Computed values

## Cu3Mg(OH)6Cl2 (P-3m1)
r²SCAN+rVV10 results
net spin moment: 0.17 μ_B/atom

## body-centered cubic Ta
BLYP results
bulk modulus K: 183 GPa
experimental value: bulk modulus = 194 GPa (bcc, ultrasonic measurement)